Calculated properties

Within r2SCAN, from the optical spectrum, AlNb6Pt [Pm-3] is found to have a Drude plasma energy ħω_p of 3.22 eV.
CaLi2SiTe4 [I-42m] was studied in r2SCAN meta-GGA, where its theoretical density equals 4.22 g/cc, its ΔE vs. competing phases equals 44 meV/atom and its cohesive energy per atom equals 3.30 eV atom⁻¹.
CoCs3O4 [Fmm2] was studied in r2SCAN+U, where its theoretical density equals 4.72 g/cc.
Cu2KSe4V [Ama2] was studied in r2SCAN meta-GGA, where its electron density-of-states effective mass equals 5.329 m_0, its effective electron mass mn* in the direction of lowest mass equals 2.20 m_0, its effective electron mass mn* in the direction of largest mass equals 9.38 m_0, its energy separation to the next conduction band at the CBM equals 0.07 eV, its hole density-of-states effective mass equals 1.739 m_0 and its lowest hole effective mass in any crystal direction equals 0.871 m_0.
Ca3C3S [P21] was studied in r2SCAN meta-GGA, where its formation energy per atom equals -0.86 eV atom⁻¹.
AuClRb2 [P4/mmm] was studied in r2SCAN meta-GGA, where its magnetic moment per atom equals 0.00 Bohr magnetons per atom.
P2ThY [R-3m] was studied in r2SCAN meta-GGA, where its electrical resistivity due to phonon scattering at 300 K in the direction of highest conductivity, calculated with r²SCAN equals 13.22 μΩ-cm, its ratio of the largest to the smallest principal resistivity calculated with r2SCAN equals 1.22, its electrical resistivity due to phonon scattering at 77 K, calculated with Ziman's formula and the r2SCAN functional equals 2.03 μΩ-cm, its temperature coefficient of the phonon-limited resistivity at 300 K in r2SCAN equals 0.38 % per K, its electron momentum relaxation time at 300 K (Drude model) equals 15.1 fs and its plasma energy ħω_p (r2SCAN) equals 4.65 eV.
Within r2SCAN with spin-orbit coupling, Tl2Bi2MgTe5 [P3m1] is found to have a proportion of conduction band edge spin polarization along one axis, r2SCAN meta-GGA of 50 % and a valley splitting Δv of the valence band edge at the r²SCAN level of 0.000 meV.
Within r2SCAN meta-GGA, α-quartz BeF2 [P3121] is found to have a magnetic moment per atom of 0.00 Bohr magnetons per atom.
rhombohedral bismuth triiodide [R-3] was studied in r2SCAN+D4, where its me* equals 0.93 m_0.
Within isotropic Eliashberg theory in PBEsol, AlGaLi [Cmmm] is found to have a superconducting transition temperature from isotropic Eliashberg theory of 1.4 K.
Al3CsO5 [C2/c] was studied in r2SCAN meta-GGA, where its theoretical density equals 3.30 g/cc, its ΔE vs. competing phases equals 93 meV/atom and its cohesive energy per atom equals 5.83 eV atom⁻¹.
Within the Bethe-Salpeter equation (on r2SCAN's bands), Tl2HfCl6 [Fm-3m] is found to have a lowest singlet exciton binding energy from the Bethe–Salpeter equation of 1.233 eV, an energy of the first bright exciton relative to the lowest singlet exciton of 307 meV, a total oscillator strength of the lowest bright exciton of 2.56 per nm³, a f_osc (first bright exciton, optimal polarization) of 2.6 per nm³ and a singlet–triplet energy gap ΔEST of 190.3 meV.
Within DFT (PBEsol), AuCa [Cmcm] is found to have a logarithmic average phonon frequency ω_log of 9.0 meV and a λ⟨ω²⟩ of 51 meV².
HgInNb3Ti3 [R3] was studied in r2SCAN meta-GGA, where its theoretical density equals 8.45 g/cc, its ΔE vs. competing phases equals 50 meV/atom and its total density of states (TDOS) at EF equals 1.34 per eV per atom.
Within r2SCAN meta-GGA, MgNH [P4/nmm] is found to have a volume of 11.3 Å³/atom. Experiment gives MgNH (P6/m) a volume of 11.87 Å³/atom (300 K, diffraction).